Crystal  Symmetry  Case  Functional  Remark  Result  measured
Sb2Se3 (antimony(III) selenide)  P21/m, #11  (010) face, 6.0 Å film  DFT (LDA)  -  valence band maximum below the vacuum level 5.91 eV  Sb2Se3 (orthorhombic, Pbnm setting, Pnma): ionisation energy = 5.13 eV ((100) face, XPS valence band edge and secondary electron cut-off)
KNaZnO2  C2/c, #15  (110) face, 9.7 Å film  hybrid DFT (HSE06)  -  electron affinity 1.03 eV  -
ZrSiC2  P3m1  Ta substituting for Zr (site 4 of 4), 25% Ta  DFT-PBEsol  -  cell length a 3.276 angstrom; c-axis length 22.22 angstrom; ⟨d_NN⟩ (dopant site, 4-fold coordination) 2.072 angstrom; lattice volume change on a per-atom basis -1.960 %  -
Zr3C2Sn MAX phase  -  neutral C vacancy, 36-atom cell, from the pure elements  r2SCAN+SOC  doubtful: it includes the strain energy of another functional's geometry  E_form 3.02 eV  -
ThCr2Si2-type HoFe2Si2  I4/mmm  (100) surface, 3.9 Å film  DFT-PBEsol  -  calculated E_g 0.00 eV  -
MoMn2B4  Immm, #71  neutral B vacancy (9-fold site), 35-atom cell, from the pure elements  DFT-PBEsol  -  E_form 1.69 eV  -
Sr2AgGa  P21/m  -  hybrid DFT (HSE06)  -  D(E) averaged from about 0.4 eV below to about 0.4 eV above E_F 0.567 states/eV per atom  -
Ga2AlB2P5  Cm, #8  Sn substitutional on Ga (site 2 of 2), 1 in 10  hybrid DFT (HSE06)  -  energy of substitution 2.34 eV  -
BaAgBiTe3  P21/m  Se substituting for Te (6-fold site), 16.7% Se  DFT-PBEsol  -  calculated largest energy gap near the Fermi level 0.960 eV; calculated E_LUMO − E_HOMO 0.960 eV  -
AgNCO  P21/m, #11  Re substitutional on Ag, 1 in 8  hybrid DFT (HSE06)  doubtful: the result may have an error that comes from the set-up or the analysis  largest on-site spin moment 2.094 μ_B  -
Hf6PdIn2  P-62m, #189  Cd substitutional on In, 1 in 6  DFT (r2SCAN)  -  D(E) averaged from about 0.4 eV below to about 0.4 eV above E_F 0.895 states/eV per atom  -
Ti3HfCN3  Pm-3m  neutral N interstitial, 32-atom cell, from the pure elements  hybrid DFT (HSE06)  doubtful: it includes the strain energy of another functional's geometry  E_form 2.94 eV  -
ZrAu2Ga  Fm-3m, #225  (110) face, 4.6 Å film  TASK  -  calculated E_g 0.00 eV  -
NbRh  Pmma, #51  (001) face, 14.4 Å film  HISS  -  calculated E_g 0.00 eV  bulk NbRh (L1_0, P4/mmm): band gap = 0 eV (a metal, no gap)
L12 TiPt3  Pm-3m  Cu substituting for Ti, 1 in 8  DFT (r2SCAN)  -  cell length a 3.912 angstrom; ⟨d_NN⟩ (dopant site, 12-fold coordination) 2.784 angstrom; lattice volume change on a per-atom basis -0.710 %  -
HfNb11  C2/m  neutral Nb vacancy (site 5 of 5), 36-atom cell, Nb-rich  hybrid DFT (HSE06)  doubtful: it includes the strain energy of another functional's geometry  E_form 2.92 eV  -